Q: What does GGA-PBE give for InN?
A: The lowest Γ-point phonon frequency excluding acoustic modes (imaginary reported as negative) is 83.86 cm-1.

Q: What does PET-OMAD-S (machine-learned potential) give for CsSnClI2 (Pmmm)?
A: The cell volume per atom is 40.5 Å3/atom.

Q: What does GGA-PBEsol give for layered alpha-LiAlO2 (+0.5% (0001) biaxial strain) (remark: without LO-TO splitting)?
A: The ω_max(Γ) is 708 cm-1.

Task: estimate the HSE06@PBE result for CdSnO3 (C2/m, monoclinic) (+2.4% (100) biaxial strain).
Answer: computed lowest direct bandgap 2.319 eV
Measurements on unstrained CdSnO3 (Pnma) find an optical gap of 3.0 eV (at an unstated temperature).

Task: estimate the GGA-PBE result for TiMo (Cmmm, orthorhombic) (under 8 GPa).
Answer: D(E_F) 1.126 states/eV per atom and Fermi-surface average of v_F 4.633 10⁵ m/s

Q: What does GGA-PBE give for AlSbO4 (P3_121, trigonal) (+1.5% (0001) biaxial strain)?
A: The E_strained − E_unstrained is 0.840 meV per atom and the average in-plane stress (tensile positive) is 0.629 GPa.

Task: estimate the PET-OMat-S (machine-learned potential) result for a free-standing 2D crystal of TiNBr.
Answer: lowest Γ-point phonon frequency excluding acoustic modes (imaginary reported as negative) 60.44 cm-1

Q: What does PET-OMAD-S (machine-learned potential) give for monoclinic Ba2BiTaO6 (+0.5% (001) biaxial strain)?
A: The cell volume per atom is 15.6 Å3/atom.

Task: estimate the LAK result for Ca2TiSnO6 (Fm-3m, cubic) (remark: doubtful: the cell is unstable against strain in DFT).
Answer: VRH shear modulus G 95.90 GPa, polycrystalline Young's modulus (Hill) 244.4 GPa, elastic modulus C11 339.9 GPa, elastic modulus C12 100.9 GPa, elastic modulus C44 82.76 GPa and ν_VRH 0.274

Q: What does PET-OMAD-S+D3(BJ) (machine-learned potential) give for GaSb?
A: The cell volume per atom is 27.5 Å3/atom.

Task: estimate the HSEsol result for InSbSe3 (R3m) (+1.5% biaxial strain in the (0001) plane, other dimensions held).
Answer: computed energy band gap 0.80 eV
When unstrained InSbSe3 (Pnma) is measured, the band gap is 0.92 eV (optical measurement).

Task: estimate the GFN1-xTB (tight binding) result for ordered Si0.5Ge0.5 (R-3m, rhombohedral) (under uniaxial strain of -1% in the [11-20] direction).
Answer: lowest Γ-point phonon frequency excluding acoustic modes (imaginary reported as negative) 63.89 cm-1